First-principles data

When BaPdSiGe2 (I4mm, tetragonal) (+2% (100) biaxial strain) is calculated with r²SCAN, the volume is 21.5 Å³/atom. We ran PET-OMat-S (machine-learned potential) on Ti5Pd3 (P4/mmm, tetragonal) and found that its lowest optical phonon at the zone centre (negative if imaginary) is 63.84 cm⁻¹. When Y2C3N6 (C2/m, monoclinic) (-3% (001) biaxial strain) is calculated with HSE, the lattice constant a is 13.87 Å, the lattice constant b is 3.678 Å, the lattice constant c is 5.250 Å, the density is 3.708 g/cm³, the mean distance to the nearest neighbour is 1.418 Å and the shortest distance from C to its first shell of neighbours is 1.198 Å. We ran GGA-PBEsol on BaPdAlSi2 (I4mm, tetragonal) and found that its volume is 20.1 Å³/atom. We ran HISS on In2GeTe (I-42d, tetragonal) (-1.6% (001) biaxial strain) and found that its calculated band gap is 0.83 eV. When Sr2CdO3 (I4/mmm, tetragonal) (at a pressure of 4 GPa) is calculated with EV93, the mean electronic relative permittivity is 4.350 and the long-wavelength refractive index (mean over directions) is 2.086. When ScIr2Ga (Fm-3m, cubic) (+1% (110) biaxial strain) is calculated with HSE, the volume is 15.1 Å³/atom. When In2ZnHfN4 (Pm) is calculated with MACE-MPA-0 (machine-learned potential), the lowest optical phonon at the zone centre (negative if imaginary) is 75.35 cm⁻¹. When scheelite-type HfSiO4 (I41/a) is calculated with TASK, the calculated smallest direct gap is 6.401 eV. When SrCdAsI (R-3m, rhombohedral) (-2% (0001) biaxial strain) is calculated with r2SCAN+D3(BJ), the energy relative to the unstrained cell is 6.354 meV/atom and the mean in-plane stress, positive in tension is -1.630 GPa. When BeHg3TeS3 (R3m) is calculated with PET-MAD-S 1.6 (machine-learned potential), the volume is 24.8 Å³/atom. When Si4C3Ge (I-42m, tetragonal) (at a pressure of 7.5 GPa) is calculated with TM, the volume is 11.9 Å³/atom. We ran r2SCAN+SOC on orthorhombic LaScO3 (Pnma) and found that its volume is 13.3 Å³/atom. As measured, LaScO3 (Pnma) has a volume of 13.31 Å³/atom (diffraction). When La2Pt4ZnAg3 (C222, orthorhombic) (+1% (100) biaxial strain) is calculated with SevenNet-l3i5 (machine-learned potential), the lowest optical phonon at the zone centre (negative if imaginary) is 28.32 cm⁻¹. When AlBP2 (P-4m2, tetragonal) (at a pressure of 4 GPa) is calculated with PET-MAD-S 1.6 (machine-learned potential), the volume is 15.2 Å³/atom. When quaternary Heusler CrFeCoGe (F-43m) is calculated with r²SCAN, the calculated band gap is 0.00 eV. When B4N3As (P3m1) (+1.2% biaxial strain in the (0001) plane) is calculated with GFN1-xTB (tight binding), the volume is 7.9 Å³/atom. We ran PBEsol+SOC on LiSrSb (P4/nmm, tetragonal) (at the lattice parameters of LiBaSb) and found that its calculated smallest direct gap is 0.681 eV. We ran rMS-RPBEl on LaAl2Si2 (P-3m1, trigonal) and found that its density of states within about 0.2 eV of the Fermi level is 0.375 states/eV per atom. We ran DFT-LDA on Mo2VC2 (R-3m, rhombohedral) (at the lattice parameters of Ta2VC2) and found that its density of states within about 0.2 eV of the Fermi level is 0.687 states/eV per atom. We ran HSE on MgZnCd5Te7 (Cm) (at 3 GPa) and found that its lattice constant a is 32.10 Å, its lattice constant b is 4.489 Å, its lattice constant c is 6.343 Å, its density is 5.726 g/cm³, its mean distance to the nearest neighbour is 2.719 Å and its shortest distance from Cd to its first shell of neighbours is 2.775 Å. When MgAu2ZnGa (P3m1, trigonal) is calculated with vdW-DF2, the volume is 21.2 Å³/atom. We ran GGA-PBEsol on SnGe2Pb2 (Imm2) and found that its volume is 32.2 Å³/atom. When MgZr3N (Pm-3m, cubic) is calculated with SevenNet-0 (machine-learned potential), the bulk modulus is 144 GPa.